Within DFT-r2SCAN, orthorhombic C2Cr3 is found to have a shear modulus of 166 GPa, a Young's modulus of 401 GPa, a Poisson ratio of 0.21, a density of 6.71 g/cm³, a hydrostatic bulk modulus of 230 GPa and a universal anisotropy index of 0.40. Experimentally, it has a shear modulus of 182 GPa (polycrystal, ultrasonic interferometry), a Young's modulus of 370 GPa (orthorhombic), a Poisson's ratio of 0.28, a density of 6.7 g/cm³ (orthorhombic, X-ray density) and a bulk modulus of 319 GPa (polycrystal, ultrasonic interferometry).

Within DFT-r2SCAN, Ce3Ni6Si2 (Im-3m, #229) is found to have a shear modulus of 51.0 GPa, a Young's modulus of 132 GPa, a Poisson ratio of 0.29, a density of 8.16 g/cm³, a hydrostatic bulk modulus of 107 GPa and a universal anisotropy index of 0.24.

Within DFT-r2SCAN, AlFeSi2 (Cmcm, #63) is found to have a shear modulus of 98.4 GPa, a Young's modulus of 246 GPa, a Poisson ratio of 0.25, a density of 4.50 g/cm³, a hydrostatic bulk modulus of 164 GPa and a universal anisotropy index of 0.39.

IrRu2Ti3 (P4/mmm, #123) was studied in DFT-r2SCAN, where its shear modulus equals 91.7 GPa, its Young's modulus equals 243 GPa, its Poisson ratio equals 0.33, its density equals 10.2 g/cm³, its hydrostatic bulk modulus equals 234 GPa and its universal anisotropy index equals 0.34.

Sc3Ti (Imm2, #44) was studied in DFT-r2SCAN, where its shear modulus equals 35.1 GPa, its Young's modulus equals 88.8 GPa, its Poisson ratio equals 0.26, its density equals 3.29 g/cm³, its hydrostatic bulk modulus equals 62.7 GPa and its universal anisotropy index equals 0.19.

Within DFT-r2SCAN, Ga16Hf6Ru7 (Fm-3m, #225) is found to have a shear modulus of 61.2 GPa, a Young's modulus of 162 GPa, a Poisson ratio of 0.33, a density of 10.4 g/cm³, a hydrostatic bulk modulus of 155 GPa and a universal anisotropy index of 1.8.

In3Rh (P42/mnm, #136) was studied in DFT-r2SCAN, where its shear modulus equals 48.9 GPa, its Young's modulus equals 124 GPa, its Poisson ratio equals 0.27, its density equals 8.37 g/cm³, its hydrostatic bulk modulus equals 86.9 GPa and its universal anisotropy index equals 0.24.

HfPtZn (Cmcm, #63) was studied in DFT-r2SCAN, where its shear modulus equals 59.8 GPa, its Young's modulus equals 161 GPa, its Poisson ratio equals 0.34, its density equals 14.3 g/cm³, its hydrostatic bulk modulus equals 172 GPa and its universal anisotropy index equals 0.76.

Co8Sn (I4/mmm, #139) was studied in DFT-r2SCAN, where its shear modulus equals 84.3 GPa, its Young's modulus equals 219 GPa, its Poisson ratio equals 0.30, its density equals 9.19 g/cm³, its hydrostatic bulk modulus equals 181 GPa and its universal anisotropy index equals 1.0.

Cu2NiAsS4 (I-42m) was studied in DFT-r2SCAN, where its shear modulus equals 28.6 GPa, its Young's modulus equals 76.4 GPa, its Poisson ratio equals 0.34, its density equals 4.49 g/cm³, its hydrostatic bulk modulus equals 77.7 GPa and its universal anisotropy index equals 0.27.

CuSb2 (Pnnm, #58) was studied in DFT-r2SCAN, where its shear modulus equals 24.2 GPa, its Young's modulus equals 65.5 GPa, its Poisson ratio equals 0.35, its density equals 7.36 g/cm³, its hydrostatic bulk modulus equals 74.3 GPa and its universal anisotropy index equals 0.74.

Mg(O2)F2 (C2/m) was studied in r2SCAN+rVV10, where its shear modulus equals 13.9 GPa, its Young's modulus equals 35.2 GPa, its Poisson ratio equals 0.26, its density equals 2.40 g/cm³, its hydrostatic bulk modulus equals 18.1 GPa and its universal anisotropy index equals 11.

Within r2SCAN+rVV10, K3S3Sb (P213, #198) is found to have a shear modulus of 10.8 GPa, a Young's modulus of 27.3 GPa, a Poisson ratio of 0.27, a density of 2.69 g/cm³, a hydrostatic bulk modulus of 19.4 GPa and a universal anisotropy index of 0.02.

Within r2SCAN+rVV10, C4H8GeO8 (P21/c, #14) is found to have a shear modulus of 15.0 GPa, a Young's modulus of 37.5 GPa, a Poisson ratio of 0.25, a density of 2.38 g/cm³, a hydrostatic bulk modulus of 23.3 GPa and a universal anisotropy index of 1.1.

Within DFT-r2SCAN, Co8N (Fm-3m) is found to have a shear modulus of 100 GPa, a Young's modulus of 261 GPa, a Poisson ratio of 0.30, a density of 8.75 g/cm³, a hydrostatic bulk modulus of 221 GPa and a universal anisotropy index of 0.29.

Ag5Cr2F12 (C2/m, #12) was studied in r2SCAN+U, where its shear modulus equals 12.2 GPa, its Young's modulus equals 34.3 GPa, its Poisson ratio equals 0.40, its density equals 5.32 g/cm³, its hydrostatic bulk modulus equals 53.9 GPa and its universal anisotropy index equals 3.9.